{"compound": "ordered Zr0.25Ti0.75O2", "space_group": "Pm, monoclinic", "method": "DFT-PBEsol", "remark": "doubtful: it includes the strain energy of another functional's geometry", "ΔHf [eV atom⁻¹]": -3.11}
{"compound": "ordered Hf0.5Zr0.5Ni3", "space_group": "P-6m2, hexagonal", "method": "revPBE", "remark": "doubtful: it includes the strain energy of another functional's geometry", "ΔHf [eV atom⁻¹]": -0.48}
{"compound": "TlPbBr3", "space_group": "Pm-3m, cubic", "method": "DFT-PBEsol", "ΔHf [eV atom⁻¹]": -0.86}
{"compound": "MnNiP2S6", "space_group": "C2, monoclinic", "method": "rev-vdW-DF2", "ΔHf [eV atom⁻¹]": -0.41}
{"compound": "NaMg4Sc", "space_group": "F-43m, cubic", "method": "DFT-PBEsol", "ΔHf [eV atom⁻¹]": 0.13}
{"compound": "FeCrB7C", "space_group": "Pm, monoclinic", "method": "DFT (LDA)", "remark": "doubtful: it includes the strain energy of another functional's geometry", "ΔHf [eV atom⁻¹]": -0.13}
{"compound": "SmYCo17", "space_group": "R3m", "method": "DFT-PBE", "ΔHf [eV atom⁻¹]": -0.09}
{"compound": "wurtzite CuI", "space_group": "P63mc", "observed": "CuI (F-43m): formation enthalpy -16 kcal/mol, or -0.347 eV/atom", "method": "PET-OMat-S (machine-learned potential)", "remark": "doubtful: it includes the strain energy of another functional's geometry", "ΔHf [eV atom⁻¹]": -0.24}
{"compound": "Au5Ag3Sn8", "space_group": "P-3m1", "method": "PW91", "remark": "doubtful: it includes the strain energy of another functional's geometry", "ΔHf [eV atom⁻¹]": -0.11}
{"compound": "MgNb2O6", "space_group": "P2/c", "observed": "MgNb2O6 (Pbcn): formation enthalpy -2576 kJ/mol (powder, DSC heat of reaction of MgO with Nb2O5)", "method": "revPBE", "remark": "doubtful: it includes the strain energy of another functional's geometry", "ΔHf [eV atom⁻¹]": -2.52}
{"compound": "β-BiI", "space_group": "C2/m", "observed": "formation enthalpy -13.33 kcal/mol (298 K)", "method": "DFT-PBE", "remark": "doubtful: it includes the strain energy of another functional's geometry", "ΔHf [eV atom⁻¹]": -0.39}
{"compound": "HfPt3SSe7", "space_group": "Pm", "method": "PBE+D3(BJ)", "ΔHf [eV atom⁻¹]": -0.57}
{"compound": "YGa2AlN4", "space_group": "P2/m, monoclinic", "method": "PET-OMAD-S (machine-learned potential)", "ΔHf [eV atom⁻¹]": -0.75}
{"compound": "Na2LiCr4O8", "space_group": "Pmmn", "method": "PBE+U", "ΔHf [eV atom⁻¹]": -2.23}
{"compound": "Ag2HgSn", "space_group": "F-43m, cubic", "method": "DFT-PBEsol", "ΔHf [eV atom⁻¹]": 0.10}
{"compound": "PbGe9", "space_group": "Imm2, orthorhombic", "method": "PET-OMat-S (machine-learned potential)", "ΔHf [eV atom⁻¹]": 0.07}
{"compound": "B2 RuSi", "observed": "RuSi (phase not stated): formation enthalpy -67 kJ/mol, or -0.347 eV/atom (298 K)", "method": "DFT-PBEsol", "ΔHf [eV atom⁻¹]": -0.71}
{"compound": "TaP", "space_group": "P-6m2, hexagonal", "method": "DFT (r2SCAN)", "ΔHf [eV atom⁻¹]": -1.02}
{"compound": "Li2SrV2O7", "space_group": "Cmcm, orthorhombic", "method": "PBE+U", "ΔHf [eV atom⁻¹]": -2.56}
{"compound": "Sr2TiRuO6", "space_group": "I4/m, tetragonal", "method": "SevenNet-0 (machine-learned potential)", "ΔHf [eV atom⁻¹]": -2.50}
{"compound": "BeIn2SiC2", "space_group": "P-6m2, hexagonal", "method": "rev-vdW-DF2", "ΔHf [eV atom⁻¹]": 0.44}
{"compound": "Ga7InP8", "space_group": "P3m1", "method": "DFT (r2SCAN)", "ΔHf [eV atom⁻¹]": -0.47}
{"compound": "ordered HTa0.5Nb0.5O3", "space_group": "R-3, rhombohedral", "method": "DFT (LDA)", "remark": "doubtful: it includes the strain energy of another functional's geometry", "ΔHf [eV atom⁻¹]": -2.31}
{"compound": "rutile SnO2", "space_group": "P42/mnm, tetragonal", "observed": "formation enthalpy -138.8 kcal/mol (rutile)", "method": "SevenNet-0 (machine-learned potential)", "ΔHf [eV atom⁻¹]": -1.69}